We ran r2SCAN+rVV10 on Li6Mg5In4Cl20 (C2/m) and found that its computed band gap is 3.6 eV.
We ran r2SCAN meta-GGA on KBaAlF6 (P3m1) and found that its computed band gap is 8.8 eV.
When orthorhombic BaPdAs2 (Cmcm, orthorhombic) is calculated with r2SCAN+rVV10, the computed band gap is 0.1 eV.
When rhombohedral ordered Rb1.5Li1.5As (R-3m, rhombohedral) is calculated with r2SCAN+rVV10, the computed band gap is 1.3 eV.
We ran r2SCAN+rVV10 on AgAt (Fm-3m) and found that its computed band gap is 0.5 eV.
We ran DD-RSH-CAM with spin-orbit coupling on MgAl2Se2S2 (R-3m) and found that its computed band gap is 3.9 eV.
When hexagonal TaMoSe4 (P-6m2, hexagonal) is calculated with optB86b-vdW, the computed band gap is 0.0 eV.
When Ca2AlNbO6 (R-3) is calculated with DFT (PBEsol), the computed band gap is 3.6 eV.
When rhombohedral Ag3TeSe3Cl (R3m, rhombohedral) is calculated with DD-RSH-CAM with spin-orbit coupling, the computed band gap is 2.2 eV.
When wülfingite (zinc(II) hydroxide) is calculated with r2SCAN+rVV10, the computed band gap is 3.3 eV.
We ran DD-RSH-CAM with spin-orbit coupling on rhombohedral BaAg2S2 (R-3m, rhombohedral) and found that its computed band gap is 2.1 eV.
We ran HSE06 hybrid DFT on tetragonal K2Na4S3 (I4/mmm, tetragonal) and found that its computed band gap is 3.5 eV.
When orthorhombic KBePO4 (potassium beryllium phosphate) (Pna2_1, orthorhombic) is calculated with r2SCAN+rVV10, the computed band gap is 6.0 eV.
When tetragonal Cs2GaBrF4 (P4/mmm, tetragonal) is calculated with HSE06 hybrid DFT, the computed band gap is 4.0 eV.
When hexagonal CsNaAc2O4 (P6_3/mmc, hexagonal) is calculated with r2SCAN meta-GGA, the computed band gap is 3.5 eV.
When SrBe3P3 (P42mc) is calculated with r2SCAN meta-GGA, the computed band gap is 0.0 eV.
When Li2Mg2O3 (P-3m1) is calculated with HSE06 hybrid DFT, the computed band gap is 6.1 eV.
When tetragonal tungsten bronze K2LaNb5O15 (P4/mbm, tetragonal) is calculated with HSE06 hybrid DFT, the computed band gap is 3.3 eV.
When orthorhombic K2TeS2 (Cmc2_1, orthorhombic) (start: r²SCAN) is calculated with GW (G0W0@r2SCAN), the computed band gap is 2.3 eV.
When dolomite calcium magnesium carbonate is calculated with DD-r2SCANH, the computed band gap is 9.8 eV.
We ran HSE06 hybrid DFT on rhombohedral ordered LiBr0.5Cl0.5 (R-3m, rhombohedral) and found that its computed band gap is 6.4 eV.
When monoclinic TlAsS2 (Cc, monoclinic) is calculated with HSE06 hybrid DFT, the computed band gap is 1.9 eV. As measured, TlAsS2 (lorandite, P21/c) has a band gap of 1.8 eV.
When NaPb2SbTe4 (C2/m) is calculated with r2SCAN+rVV10, the computed band gap is 0.8 eV.
When triclinic Be2(BO3)(OH)·H2O (P1, triclinic) is calculated with r2SCAN+rVV10, the computed band gap is 6.1 eV.
When rhombohedral La2CF (R-3m, rhombohedral) is calculated with r2SCAN meta-GGA, the computed band gap is 0.0 eV.
We ran HSE06 hybrid DFT on monoclinic KGeClF2 (P2_1/m, monoclinic) and found that its computed band gap is 4.7 eV.
We ran r2SCAN+rVV10 on trigonal RbInSi2S6 (P3_2, trigonal) and found that its computed band gap is 3.3 eV.
When tetragonal LiZnPS4 (lithium zinc thiophosphate) (I-4, tetragonal) is calculated with HSE06 hybrid DFT, the computed band gap is 3.8 eV. Experiment gives it an optical gap of 3.38 eV (at an unstated temperature).
We ran r2SCAN+rVV10 on cubic Na3AsS3 (sodium thioarsenite) (P2_13, cubic) and found that its computed band gap is 2.9 eV.
We ran HSE06 hybrid DFT on ZnSnTa2O8 (P2) and found that its computed band gap is 4.9 eV.
We ran HSE06 hybrid DFT on monoclinic Sn2NBr (C2/c, monoclinic) and found that its computed band gap is 0.8 eV.
We ran HSE06 hybrid DFT on trigonal NiZrSe2 (P3m1, trigonal) and found that its computed band gap is 0.4 eV.